Q: What does MACE-MPA-0 (machine-learned potential) give for the point defect Ru_{Ni}⁰ in Al2 Ni1 Ru1 (space group P4/mmm) (pure-element reservoirs, 32-atom supercell)?
A: The energy of formation is 0.0 eV.

Task: estimate the revPBE result for the point defect Zn_{Ga} (next to 4 Sb) in Ga4 In2 P3 Sb3 (space group Pmm2) (1/8 substitution) (remark: doubtful: it includes the strain energy of another functional's geometry).
Answer: energy of substitution 0.3 eV

Task: estimate the PBE+D3(BJ) result for a sheet of cadmium dichloride (space group R-3m) (1 ML).
Answer: computed Eg (direct) 3.925 eV
Experimentally, bulk CdCl2 (R-3m) has a band gap of 6.4 eV (single crystal, near-normal-incidence reflectance).

Task: estimate the PW91 result for the point defect Pb_{Sn} in β-elemental tin (space group I41/amd) (dopant: Pb, 3.12%).
Answer: D(E) averaged from about 0.4 eV below to about 0.4 eV above EF 0.545 states/eV per atom

Task: estimate the optB88-vdW result for the (11-20) Au1 Ni1 Sb2 surface (space group P-3m1) (8.4 Å slab).
Answer: electron work function 4.6 eV

Q: What does LDA give for the point defect V_{Ti}⁰ (site 2 of 2) in N4 Ti3 W1 (space group P-3m1) (pure-element reservoirs, 32-atom supercell)?
A: The energy of formation is 3.9 eV.

Q: What does PBE give for the (11-20) Ag1 Al1 surface (space group R-3m) (4.4 Å slab)?
A: The D(E) averaged from about 0.2 eV below to about 0.2 eV above EF is 0.707 states/eV per atom.

Task: estimate the HSE06@PBE result for the (010) Bi1 Sb3 Se1 Te5 surface (space group Cm) (4.3 Å slab).
Answer: E_vac − E_CBM 3.3 eV

Task: estimate the r²SCAN+D3(BJ) result for Ge3 N8 Si2 Sn1 (space group Imm2).
Answer: computed max. energy gap near EF 2.838 eV and computed E_gap (HOMO-LUMO) 2.838 eV

Task: estimate the HSE06@PBE result for the (110) surface of rock-salt NaBr (space group Fm-3m) (16.7 Å film).
Answer: computed band gap 4.8 eV
Measurements on bulk NaBr (rock-salt, Fm-3m) find a band gap of 7.5 eV (approximate).

Task: estimate the PBE result for Ta substituting for Zr in D023 ZrAl3 (space group I4/mmm) (10% Ta).
Answer: D(E) averaged from about 0.4 eV below to about 0.4 eV above EF 0.272 states/eV per atom

Task: estimate the HSE06 result for wurtzite indium mononitride (space group P63mc).
Answer: computed Eg (direct) 0.563 eV
In experiments on it, the band gap is 0.69 eV.

Q: What does HSE06@PBE give for the (11-20) Mg1 O2 Zn1 surface (space group P3m1) (4.9 Å slab)?
A: The E_vac − E_CBM is 3.3 eV.

Task: estimate the LDA result for the point defect V_{O}⁰ in alpha-cristobalite silicon(IV) oxide (24 atoms per supercell).
Answer: average outward breathing displacement of the defect's nearest neighbours -0.270 Å and maximum change in position of a host atom 1.036 Å

Q: What does CHGNet 0.3.0 (machine-learned potential) give for the (10-10) Mn1 Pd1 Te2 surface (space group P-3m1) (7.1 Å slab)?
A: The surface energy is 0.1 J/m^2.

Task: estimate the LDA result for the point defect H_{i}⁰ in R8 elemental silicon (32 atoms per supercell) (remark: doubtful).
Answer: net μ_spin per cell 0.000 μ_B and largest atomic spin magnetic moment 0.000 μ_B